Task: estimate the r²SCAN result for Li8CaCd4 [I4/mmm].
Answer: volume 21.0 Å³/atom

Task: estimate the HSEsol result for zinc blende gallium(III) arsenide [F4̄3m].
Answer: static dielectric constant 12.7
Experiment gives it a static permittivity of 13.1 (300 K).

Task: estimate the r²SCAN, with independent particles result for rhombohedral Al₄Co₅Ge [R3̄m] (gap: HSE06, wavelength: 193, period: 100, width: 30, height: 150).
Answer: film's refractive index n at 193 nm 2.75 and film's extinction coefficient k at 193 nm 2.20

Task: estimate the r²SCAN, from the Fermi surface result for hexagonal Co₂Si₃ [P6₃/mmc].
Answer: mean plasma frequency 5.20 eV

Task: estimate the r²SCANh, of the electrons alone, at long wavelengths result for pseudowollastonite-type BaGeO3 [C2/c].
Answer: birefringence 0.058 and refractive index 1.679
Measurements on BaGeO3 (hexagonal) find a refractive index of 1.726 (at 589 nm, greatest principal value).

Q: What does r²SCAN+rVV10 give for trigonal SnBi₄Te₇ [P3̄m1]?
A: The density is 7.42 g/cm³, the energy above competing phases is 1 meV/atom and the cohesive energy is 2.87 eV/atom.

Task: estimate the r²SCAN result for Mg7Au2Sn [R-3m].
Answer: density 5.48 g/cm³, energy above competing phases 157 meV/atom, cohesive energy 2.46 eV/atom and states at Fermi level 0.28 per eV per atom

Task: estimate the r²SCAN result for antiperovskite manganese copper nitride.
Answer: density 6.60 g/cm³, energy above competing phases 24 meV/atom, cohesive energy 4.00 eV/atom and states at Fermi level 0.29 per eV per atom

Q: What does r²SCAN+rVV10 give for the (10-10) surface of Nd2RuAl3 [P63/mmc]?
A: The work function is 2.98 eV.

Q: What does Boltzmann equation in r²SCAN+U give for BaMn(AsO4)2 [C2/m] (remark: without scattering by spins)?
A: The ratio of the best direction's lattice thermal conductivity to the worst's at 300 K by the Boltzmann equation in r2SCAN+U is 2.41, the lattice thermal conductivity in its worst direction at 300 K by the Boltzmann equation in r2SCAN+U is 1.44 W/(m K) and the mean lattice thermal conductivity in r2SCAN+U at 300 K is 2.36 W/(m K).

Q: What does r²SCAN+rVV10 give for Ag2MgGeO4 [I-4]?
A: The formation energy is -1.51 eV/atom.

Q: What does r²SCAN give for N-phase sodium niobium oxide?
A: The theoretical least direct gap is 3.33 eV.
Experimentally, NaNbO3 (Pbcm) has a smallest direct gap of 4.45 eV (295 K, spectroscopic ellipsometry).

Task: estimate the r²SCAN result for rhombohedral ZnPtSrBa [R3m].
Answer: formation energy -0.63 eV/atom

Task: estimate the r²SCAN result for the (010) surface of Mn3O5(OH) [Cm].
Answer: ionization potential 5.54 eV

Q: What does r²SCAN+U give for 4H-Mn₂SrBaO₆?
A: The magnetic moment is 0.00 μB/atom.

Q: What does r²SCAN+U give for LiNbO3-type ScFeO₃?
A: The volume is 10.9 Å³/atom.